r²SCAN predicts that α-potassium yttrium tungstate has a V/N of 13.2 Å^3/atom. As measured, KYW2O8 (C2/c) has a volume of 13.10 Å³/atom (diffraction). r2SCAN+U predicts that Sr$_{4}$MnF$_{10}$ [I4/m] has a V/N of 15.2 Å^3/atom.